Computed values

Compound  Space group  System  Method  Remark  Result  experiment
LaY2ScIn4  R-3m  (11-20) surface, 13.1 Å film  PBEsol  -  calculated VBM–CBM gap 0.00 eV  -
Ga2AlAsTe3(010)  Cm  6.1 Å thin film  r²SCAN  -  γ_surf 0.45 J/m²  -
Ga2AlSb3  P63mc  neutral Sb vacancy (next to 3 Al and 1 Ga), 36-atom cell, from the pure elements  PET-OMat-S (machine-learned potential)  -  defect formation energy 3.02 eV  -
InAlTe3  Cc  (010) surface, 12.9 Å film  HSE06  -  electron affinity χ 4.05 eV  -
Y8CuTe4Se3  R-3m  -  MS0  -  electronic DOS in a window of about ±0.4 eV centered on the Fermi energy 0.447 states/eV per atom  -
Nb2Al  I4/mcm  neutral Al vacancy, 24-atom cell, Nb-rich  r²SCAN  -  defect formation energy 2.66 eV  -
CaY3(11-20)  P-6m2  7.2 Å thin film  PBEsol  -  WF 2.87 eV  -
ZrInTe  P4/nmm  P incorporated on the Te sublattice (PTe), 1 out of 8  r2SCAN+SOC  -  electronic DOS in a window of about ±0.4 eV centered on the Fermi energy 0.495 states/eV per atom  -
Cd4Zn3S5Te2  R3m  neutral Cu interstitial, 42-atom cell, from the pure elements  HSE06  doubtful: it includes the strain energy of another functional's geometry  defect formation energy 1.80 eV  -
In4P3Sb  Pmm2  Si substituting for In (next to 2 P and 2 Sb), 1 in 16  HSE06  -  calculated width of the largest electronic gap close to EF 0.514 eV; calculated energy gap between occupied and unoccupied states 0.000 eV  -
cubic RbNiF3  -  -  SOGGA11-X  -  calculated width of the largest electronic gap close to EF 9.983 eV; calculated energy gap between occupied and unoccupied states 9.983 eV; maximum atom-resolved spin moment 1.805 μ_B  -
V5S4(101)  I4/m  5.9 Å thin film  PET-MAD-S 1.6 (machine-learned potential)  -  γ_surf 1.56 J/m²  -
V2Cr2GaSe8  Imm2  -  r²SCAN  -  maximum atom-resolved spin moment 2.988 μ_B  -
Ti2Sn3Se10  C2/m  -  HSE06+D3(BJ)  -  electronic DOS in a window of about ±0.4 eV centered on the Fermi energy 0.208 states/eV per atom  -
TaNb5C6  P-3m1  S incorporated on the C sublattice (SC) (site 3 of 3), 1 out of 24  MACE-MPA-0 (machine-learned potential)  -  substitution energy 0.57 eV  -
FeP  C2/m  -  PBEsol  -  bulk modulus K 220 GPa  FeP (MnP-type orthorhombic, Pnma): bulk modulus = 205 GPa (high-pressure diffraction)